DFT results

According to PBE+U, MnSb2FeO6 (C2/c) has a total magnetic moment per atom of 0.10 μ_B/atom.
According to r2SCAN+rVV10, WHfO4 (Cmmm) (at the lattice parameters of WTiO4) has a density of states N(E) averaged over approximately EF ± 0.2 eV of 0.559 states/eV per atom.
At the PET-OMat-S (machine-learned potential) level, CaHfNi2C2 (P-4m2) shows a C44 of 23.00 GPa.
At the PBEsol level, cubic BaBiO3 (Fm-3m) shows a heat of formation of -1.83 eV atom⁻¹.
At the HSE06@PBE level, a sheet of GeSb2SeTe3 (remark: doubtful) shows a conduction band minimum below the vacuum level of 4.06 eV.
According to r2SCAN, Pb5Se3Te2 (C2/m) (-2.4% (0001) biaxial strain) has an E_strain of 8.287 meV per atom and a half-trace of the in-plane stress tensor (compression negative) of -1.771 GPa.
According to PBEsol, CuGaAl (Fmmm) (+3% (001) biaxial strain) has a density of states N(E) averaged over approximately EF ± 0.2 eV of 0.352 states/eV per atom, an E_strain of 13.40 meV per atom and a half-trace of the in-plane stress tensor (compression negative) of 4.157 GPa.
According to LDA, GeSi3O8 (C2) (-1% biaxial strain in the (100) plane) has a cell volume per atom of 13.4 Å³ per atom.
At the LDA level, B3PSb2 (P3m1) (+2% biaxial strain parallel to (0001), zero out-of-plane strain) shows a conduction-band effective mass of 0.36 m0.
At the LDA level, Ta2N (I4_1/amd) shows a heat of formation of -1.12 eV atom⁻¹. When Ta2N (phase not stated) is measured, the formation enthalpy is -270.9 kJ/mol (298 K).
According to r2SCAN, Cs2PtH3F3 (Fmm2) (remark: doubtful) has a direction-averaged hole mass mh (harmonic mean) of 3.305 m0.
According to PBE, half-Heusler MgCuSn has a cell volume per atom of 20.3 Å³ per atom. In the lab, it shows a volume of 20.09 Å³/atom (diffraction).
At the r2SCAN level, thiospinel ZnCr2S4 (-1% uniaxial deformation along [001]) shows a total magnetic moment per atom of 0.86 μ_B/atom. Experimentally, unstrained ZnCr2S4 (Fd-3m) has a saturation moment per atom of 0.8571 μB (single crystal, in a saturating field, 1.5 K, pulsed-field magnetisation).
According to PBE, Ca6ZnCoTi2O12 (R32) has a total magnetic moment per atom of 0.14 μ_B/atom.
According to PBE+D3, K2ClBr (P4/mmm) has a static k value of 6.3.
According to HSEsol, Zr4HfO10 (R-3m) has a calculated direct band gap of 5.328 eV.